First-principles data

Experimentally, Ga2Sc2Mg (P4/mbm) has a = 7.158, c = 3.917 Å (293 K, diffraction). PBEsol predicts that tetragonal Ga₂Sc₂Mg (P4/mbm) has a unit-cell edge length a of 7.214 angstrom, a unit-cell edge length c of 3.726 angstrom, a volumetric mass density of 4.345 g/cc, a mean distance to the closest neighbouring atom of 2.688 angstrom and a shortest nearest-neighbor distance of 2.516 angstrom.